Calculated properties

formula	space group	system	functional	calculated Eg [eV]	experiment
orthorhombic AgCNS	-	+2% uniaxial strain along [001]	HSE06	3.57	AgCNS (C2/c): band gap = 3.4 eV (powder, nanostructure, diffuse reflectance)
Nb2TiSiC4	#156	-	HSEsol+SOC	0.00	-
In3Al2As2Sb3	Cm	-	HSEsol	0.72	-
Na2AgAuSe2	#187	on the lattice of Na2AgAuTe2	LDA	0.00	-
Ba4Zr3O10	#139	at 12 GPa	PBEsol	3.22	-
LaTaP2	R-3m	-	PBEsol	0.00	-
TaRuCoGa	#216	+2% biaxial strain in the (111) plane	HISS	0.00	-
Y3CoC4	#12	-	HSEsol	0.00	-